Calculated properties

| compound | symmetry | system | method | remark | result | observed |
|---|---|---|---|---|---|---|
| LaCrP2O8 | P-3 | neutral interstitial H, 36-atom cell | HSE06 | - | computed widest gap near the Fermi level 2.547 eV; computed gap between filled and empty levels 2.547 eV; net spin moment of the cell 10 μB; largest spin moment on one atom 3.345 μB | - |
| LaFeAl2O6 | R3 | neutral Al vacancy (site 1 of 2), 40-atom cell | DD-r2SCANH | not the ground state | computed widest gap near the Fermi level 1.085 eV; computed gap between filled and empty levels 0.000 eV; net spin moment of the cell 17 μB; largest spin moment on one atom 3.971 μB | - |
| Li4HF3 | Pm-3m | neutral F vacancy, 32-atom cell | HSE06 | - | computed widest gap near the Fermi level 3.740 eV; computed gap between filled and empty levels 2.138 eV; net spin moment of the cell 1 μB; largest spin moment on one atom 0.016 μB | - |
| MgZnSeTe | R3m | neutral Te vacancy, 28-atom cell | HSE06 | - | computed widest gap near the Fermi level 1.324 eV; computed gap between filled and empty levels 1.324 eV | - |
| Li2O | P42/mnm | S on the O site, 1 in 8 | HSE06 | - | computed widest gap near the Fermi level 4.265 eV; computed gap between filled and empty levels 4.265 eV | undoped Li2O (Fm-3m): optical gap 6.6 eV (optical absorption) |
| GeSeTe | C2 | neutral Se vacancy, 36-atom cell | PBEsol | - | computed widest gap near the Fermi level 0.434 eV; computed gap between filled and empty levels 0.434 eV | - |
| In2B5N7 | Cm | Si on the B site (site 4 of 5), 1 in 15 | TM | - | computed widest gap near the Fermi level 0.338 eV; computed gap between filled and empty levels 0.000 eV | - |
| cinnabar (HgS) | - | W on the Hg site, 1 in 12 | HSE06 | - | computed widest gap near the Fermi level 0.400 eV; computed gap between filled and empty levels 0.000 eV; net spin moment of the cell 2 μB; largest spin moment on one atom 1.688 μB | undoped HgS (red HgS, P3121): band gap 2.1 eV |
| Rb2AsOF5 | I4mm | neutral Rb vacancy, 36-atom cell | HSEsol | - | computed widest gap near the Fermi level 4.861 eV; computed gap between filled and empty levels 0.060 eV; net spin moment of the cell 1 μB; largest spin moment on one atom 0.382 μB | - |
| ordered Ba0.75Ca0.25Se | P4/mmm | neutral Se vacancy (next to 2 Ba and 4 Ca), 32-atom cell | PBEsol | - | computed widest gap near the Fermi level 1.598 eV; computed gap between filled and empty levels 0.000 eV | - |
| stannite Cu2CdSiTe4 | - | Sc on the Cd site, 1 in 4 | HSE06 | doubtful: the moment doesn't fit the electron count, so bands are partly filled on this k-mesh | computed widest gap near the Fermi level 0.522 eV; computed gap between filled and empty levels 0.000 eV; net spin moment of the cell 0.753 μB; largest spin moment on one atom 0.377 μB | - |
| 4H-SnS2 | - | Rh on the Sn site, 1 in 8 | rev-vdW-DF2 | - | computed widest gap near the Fermi level 0.785 eV; computed gap between filled and empty levels 0.000 eV | undoped SnS2 (4-layer polytype, P63mc): band gap 2.22 eV (optical absorption) |
| CsBiO2 | C2/c | Sb on the Bi site, 1 in 8 | HSE06 | - | computed widest gap near the Fermi level 3.275 eV; computed gap between filled and empty levels 3.275 eV | - |
| Mg6SSe5 | C2/m | Sb substituting for S, 1 in 4 | DSH | doubtful: a hybrid seldom loses a moment, so this one has probably kept a false state from its start | computed widest gap near the Fermi level 1.545 eV; computed gap between filled and empty levels 0.000 eV; net spin moment of the cell 0.000 μB; largest spin moment on one atom 0.000 μB | - |
| Cu2GeS3 | Cmc21 | - | AK13 | - | computed widest gap near the Fermi level 0.833 eV; computed gap between filled and empty levels 0.833 eV | Cu2GeS3 (Cc): band gap 1.59 eV (exciton photoluminescence) |
| HfSn4S3Se7 | P3m1 | Bi on the Sn site (site 3 of 4), 1 in 12 | r2SCAN+rVV10 | - | computed widest gap near the Fermi level 0.447 eV; computed gap between filled and empty levels 0.000 eV | - |
| Tl2CdGeSe4 | I-42m | neutral Ge-on-Se antisite, 32-atom cell | DSH | doubtful | computed widest gap near the Fermi level 0.593 eV; computed gap between filled and empty levels 0.593 eV | undoped Tl2CdGeSe4 (tetragonal, I-42m): band gap 1.71 eV |
| ordered Cd0.5Zn0.5S | I-4m2 | In on the Zn site, 1 in 8 | HSE06 | - | computed widest gap near the Fermi level 1.921 eV; computed gap between filled and empty levels 0.000 eV | - |
| ZrSeTe | - | isolated sheet | HSE06 | - | computed widest gap near the Fermi level 0.448 eV; computed gap between filled and empty levels 0.448 eV | - |
| Au3VSe4 | P-43m | neutral Au vacancy, 32-atom cell | LDA | - | computed widest gap near the Fermi level 0.292 eV; computed gap between filled and empty levels 0.000 eV | - |
| Na3InP2O8 | C2/m | - | DD-RSH-CAM | - | computed widest gap near the Fermi level 8.106 eV; computed gap between filled and empty levels 8.106 eV | - |
| tetragonal WO3 | P4/ncc | - | DD-RSH-CAM | - | computed widest gap near the Fermi level 3.054 eV; computed gap between filled and empty levels 3.054 eV | WO3 (phase not stated): band gap 2.8 eV (indirect, approximate) |
| In2GaAlN4 | P-42m | - | HSE06 | - | computed widest gap near the Fermi level 1.909 eV; computed gap between filled and empty levels 1.909 eV | - |
| HfNb3O6 | R-3 | La on the Hf site, 1 in 4 | DD-RSH-CAM | - | computed widest gap near the Fermi level 1.284 eV; computed gap between filled and empty levels 1.010 eV; net spin moment of the cell 1 μB; largest spin moment on one atom 0.176 μB | - |
| NaC4N3 | P-1 | - | r2SCAN+rVV10 | - | computed widest gap near the Fermi level 4.029 eV; computed gap between filled and empty levels 4.029 eV | - |
| Ba6S5Te | C2/m | - | TM | - | computed widest gap near the Fermi level 1.943 eV; computed gap between filled and empty levels 1.943 eV | - |
| Ba3CaGe2O8 | P-3m1 | Se on the O site (2-fold site), 1 in 16 | GW (G0W0@r2SCAN) | - | computed widest gap near the Fermi level 5.604 eV; computed gap between filled and empty levels 5.604 eV | - |
| CsRbCd2Sb2 | P-3m1 | - | HSE06 | - | computed widest gap near the Fermi level 0.701 eV; computed gap between filled and empty levels 0.701 eV | - |
| Cd6SSe2Te3 | Pmm2 | Sb on the Se site, 1 in 4 | DD-r2SCANH | - | computed widest gap near the Fermi level 0.540 eV; computed gap between filled and empty levels 0.000 eV; net spin moment of the cell 1 μB; largest spin moment on one atom 0.386 μB | - |
| Li3RhH4 | Cmcm | Pt on the Rh site, 1 in 8 | r²SCAN | - | computed widest gap near the Fermi level 0.477 eV; computed gap between filled and empty levels 0.000 eV | - |
| Zn3SSe2 | Cm | neutral Se vacancy (site 4 of 4), 36-atom cell | PBEsol+D3(BJ) | - | computed widest gap near the Fermi level 1.998 eV; computed gap between filled and empty levels 1.998 eV | - |
| CsTaP2O8 | C2/m | neutral P interstitial, 48-atom cell | HSE06 | doubtful | computed widest gap near the Fermi level 2.032 eV | - |